Computed values

Q: What does PET-OMAD-S (machine-learned potential) give for TaNb3N4 (P-6m2)?
A: The formation energy is -1.4 eV/atom.

Task: estimate the HSE06@PBE result for vacancy-ordered double perovskite Cs2PtCl6 ((001) plane strained biaxially by -0.75%).
Answer: calculated band gap 3.4 eV
When unstrained Cs2PtCl6 (Fm-3m) is measured, the optical gap is 2.16 eV (powder).

Task: estimate the AM05 result for alpha-CsPbI3 (Pm-3m).
Answer: volume 51 Å³/atom
In the lab, CsPbI3 (Pnma) shows a volume of 44.51 Å³/atom (295 K, diffraction).

Task: estimate the PET-OMat-S (machine-learned potential) result for In3B5N8 (C2).
Answer: formation energy -0.4 eV/atom

Q: What does DFT-PBEsol give for monoclinic ordered AlP0.75As0.25 (Pm, no. 6)?
A: The formation energy is -0.5 eV/atom.

Task: estimate the DFT-PBEsol result for monoclinic FePtPdNi (P2/m, no. 10).
Answer: lattice constant a 4.510 Å, lattice constant b 2.687 Å, lattice constant c 4.525 Å, density 13.19 g/cm³, mean distance to the nearest neighbour 2.625 Å and β of the conventional cell 107.2 °

Task: estimate the HSE06@PBE result for monoclinic ordered W0.5Mo0.5O3 (P21/m, no. 11) ((001) plane strained biaxially by +2.25%).
Answer: calculated smallest direct gap 3.998 eV

Q: What does DFT-PBE give for ZnSiAsSb (R3m) (+1% biaxial strain in the (0001) plane, other dimensions held)?
A: The density of states within about 0.2 eV of the Fermi level is 0.331 states/eV per atom, the mean Fermi velocity is 4.256 10⁵ m/s, the energy relative to the unstrained cell is 1.707 meV/atom and the mean in-plane stress, positive in tension is 1.203 GPa.

Q: What does AM05 give for monoclinic TiPdTe2S2 (P2/m, no. 10)?
A: The density of states within about 0.2 eV of the Fermi level is 0.495 states/eV per atom.

Q: What does DFT (r2SCAN) give for a two-dimensional crystal of ordered ZrS0.25Se1.75 (both in-plane lattice constants changed by -1.5%)?
A: The ionization potential is 5.9 eV.

Q: What does DFT-PBEsol give for rhombohedral LiNbO3 (R3c, no. 161) (P = 3 GPa)?
A: The lowest optical phonon at the zone centre (negative if imaginary) is 154.1 cm⁻¹.

Q: What does DFT-PBEsol give for K4BeP2 (R-3m) (remark: doubtful)?
A: The hole mass (harmonic mean over directions) is 2.499 m_e.